Calculations on Ti5Fe4Al in P4/mmm with DFT (r2SCAN) yield an unscreened free-carrier plasma energy ħω_p of 3.66 eV, a minimum principal-axis bare plasma energy ħω_p,min of 2.33 eV, a lowest plasmon energy of 15.73 eV, a solar absorptance of an opaque sample of 43 %, a VLT (10 nm film) of 22 % and a width of the hyperbolic frequency range of 0.00 eV.

Calculations on Na2GeOS2 in Cmc21 with DFT (r2SCAN) yield a S 3p electron count per atom (filled states) of 4.9 and a band center ε_3p − E_VBM of occupied S states of -1.31 eV.

With DFT (r2SCAN), we obtain for Ta2Ru5B2As in P4/mbm a nearest-neighbour Ru–B distance of 2.18 Å, a nearest-neighbour Ru–As distance of 2.55 Å and a nearest-neighbour Ta–B distance of 2.63 Å.

Calculations on BaSrNH in R3m with r2SCAN + spin-orbit coupling yield a valence-band spin-splitting energy of 29 meV and a spin splitting Δ_CB of 0.00 meV.

With r2SCAN+rVV10, we obtain for Cs3Np3SnS8 in R-3m an average partial charge on cesium by Bader partitioning of 0.81 e, an average partial charge on neptunium by Bader partitioning of 1.94 e, an average partial charge on tin by Bader partitioning of 1.37 e and an average partial charge on sulfur by Bader partitioning of -1.20 e.

With r2SCAN+U, we obtain for Cs2USBr5 in I4mm an effective hole mass parallel to the ab plane of 7.9 m₀ and a hole effective mass along [001] of 2.0 m₀.

With DFT (r2SCAN), we obtain for Cs2WO4 (cesium tungstate) in Pnma a m_e* of 0.56 m₀.

Calculations on (C8H14N2)Cl2 in P-1 with r2SCAN+rVV10 yield a volume of 9.1 Å^3/atom. In experiments on it, the volume is 9.51 Å³/atom (100 K, diffraction).

With r2SCAN+U, we obtain for Mg30FeSnO32 in P4/mmm a volume of 9.6 Å^3/atom.

With DFT (r2SCAN), we obtain for IrZn2Ga in P63/mmc an average partial charge on iridium by Bader partitioning of -1.39 e, an average partial charge on zinc by Bader partitioning of 0.42 e and an average partial charge on gallium by Bader partitioning of 0.55 e.

With r2SCAN+U, we obtain for Cr2V4O13 in P21/c a convex hull distance ΔE_hull of 0.0 meV atom⁻¹ and a mass density of 3.13 g cm⁻³.

Calculations on KLiCeBr6 in P-31c with r2SCAN+rVV10 yield a formation energy of -1.80 eV atom⁻¹.

Calculations on Nb21S8 in I4/m with DFT (r2SCAN) yield a volume of 16.5 Å^3/atom.

Calculations on K3Cu2FeF9 in P-3m1 with hybrid DFT (HSE06) yield a calculated band gap E_g of 0.17 eV.

Calculations on RbBaBr3 in Pnma with r2SCAN+rVV10 shifted to the HSE06 gap yield a direct absorption edge (α = 1 μm⁻¹) of 5.64 eV, a calculated excess of the optical onset over the energy gap of 0.17 eV, a direct absorption edge (α = 10 μm⁻¹) of 6.04 eV, an α at 589 nm (direct transitions only) of 0.00 per μm and an ideal solar cell efficiency for a 0.5 μm thick absorber with direct absorption only of 0.0 %.

Calculations on Pd8AgSi2 in Immm with DFT (r2SCAN) yield an average partial charge on palladium by Bader partitioning of -0.21 e, an average partial charge on silver by Bader partitioning of 0.11 e and an average partial charge on silicon by Bader partitioning of 0.79 e.

Calculations on C17H11NO4 in P-1 with r2SCAN+rVV10 yield a nearest-neighbour C–H distance of 1.08 Å, a nearest-neighbour C–O distance of 1.21 Å, a closest C–C contact distance of 1.38 Å and a nearest-neighbour C–N distance of 1.40 Å.

Calculations on Cs3PdO2 in Pnnm with r2SCAN+rVV10 yield a nearest-neighbour Pd–O distance of 1.94 Å and a nearest-neighbour Cs–O distance of 2.88 Å.

With DFT (r2SCAN), we obtain for FeNi2InN in P4/mmm an ε″ (interband, 0.5 eV) of 24, an ε″ (interband, 0.75 eV) of 24, an ε″ (interband, 1 eV) of 22, an ε″ (interband, 1.25 eV) of 20, an ε″ (interband, 1.5 eV) of 18 and an ε″ (interband, 2 eV) of 13.

Calculations on Au2SiTe3 in Imm2 with r2SCAN+rVV10 yield a nearest-neighbour Si–Te distance of 2.52 Å and a nearest-neighbour Au–Te distance of 2.68 Å.

Calculations on MgRhPt3 in Cmcm with DFT (r2SCAN) yield a bare plasma frequency ω_pl of 4.18 eV, a root-mean-square Fermi velocity of 3.74 ×10⁵ m/s, a ρ_0λ product of 11.8 ×10⁻¹⁶ Ω m², a lowest plasma frequency ω_p of 2.81 eV, a maximum Drude plasma frequency of 4.83 eV and a best-axis ρλ of 8.92 ×10⁻¹⁶ Ω m².

Calculations on Ba2Sr3As3 in P63/mcm with r2SCAN+rVV10 yield a saturation magnetization of 0.040 T and a DOS spin polarization at E_F of 19 %.

With r2SCAN+rVV10, we obtain for K3PrAc2Se6 in C2/m an electron effective mass along b of 0.46 m₀, an electron m* at 10° relative to the a–b plane normal of 0.58 m₀ and a conduction-band effective mass at 10° from the a axis of 0.76 m₀.

With r2SCAN+U, we obtain for MgCrTi(PO4)3 in R3c an E_VBM − E_VBM(opposite spin) of 0.72 eV and an opposite-spin conduction band edge above the CBM of 0.02 eV.